crystal	space group	system	functional	remark	highest zone-center phonon [cm-1]	experimental value
cubic AlLaO3	-	+2% biaxial strain in the (111) plane	r2SCAN meta-GGA	without LO-TO splitting	633	-
Sr3SSe2	P-6m2	-	PET-OMat-S+D3(BJ) (machine-learned potential)	without LO-TO splitting	266	-
AlInS3	Cm	-3% uniaxial strain along [010]	PBE+D3(BJ)	without LO-TO splitting	409	-
K2OsF5Br	I4mm	-	SevenNet-l3i5 (machine-learned potential)	without LO-TO splitting	580	-
BaReSbBi	I4/mmm	-	MACE-MPA-0 (machine-learned potential)	without LO-TO splitting	136	-
Mg2Hg2SeSTe2	Pmm2	-	PET-OMAD-S (machine-learned potential)	without LO-TO splitting	338	-
MoNbN2	P-3m1	-	PET-MAD-S 1.6 (machine-learned potential)	without LO-TO splitting	561	-
Cd4Pb2SeS5	P3m1	-	DFT (PBEsol)	without LO-TO splitting	293	-
GaIn2Sb2As	Imm2	-	PET-OMAD-S (machine-learned potential)	without LO-TO splitting	213	-
Ni2CoCu	R-3m	-	EAM (force field)	without LO-TO splitting	312	-
Al2LiNaO4	Pc	-	MACE-MPA-0 (machine-learned potential)	without LO-TO splitting	839	-
Li2MgPb	Fm-3m	on the lattice of Li2CdPb	MACE-MPA-0 (machine-learned potential)	without LO-TO splitting	279	-
wurtzite MgTe	-	-4.5% biaxial strain in the (0001) plane, other dimensions held	DFT (PBEsol)	without LO-TO splitting	301	-
PdCo2	P-3m1	-	r2SCAN meta-GGA	without LO-TO splitting	287	-
ordered Si0.125Ge0.875	P-43m	+2% biaxial strain in the (110) plane	r2SCAN meta-GGA	without LO-TO splitting	380	-
ordered Sn0.25Si0.75O2	C2	-	rigid-ion Morse (force field)	without LO-TO splitting	1057	-
HfZrSn2O6	R3m	-	DFT (PBEsol)	without LO-TO splitting	784	-
ordered Hf0.5Zr0.5Se2	-	sheet	PET-OMat-S (machine-learned potential)	without LO-TO splitting	238	-
rhombohedral Sb2Se3	R-3m	-	DFT-LDA	without LO-TO splitting	208	Sb2Se3 (Pnma): highest zone-centre phonon = 213 cm⁻¹ (at 300 K, by Raman spectroscopy, on a single crystal)
ordered SnSe0.75S0.25	Pm-3m	-	DFT (PBE)	without LO-TO splitting	90	-
CuRuTaTi	F-43m	at 4 GPa	MACE-MPA-0 (machine-learned potential)	without LO-TO splitting	224	-
Nb4Hf3	Fmm2	-	PET-OMat-S (machine-learned potential)	without LO-TO splitting	167	-
AlGaYN3	P3m1	-	DFT (PBE)	without LO-TO splitting	643	-
ordered Sn0.5Ge0.5O2	Cmmm	+0.75% shear strain between [100] and [001]	DFT (PBEsol)	without LO-TO splitting	775	-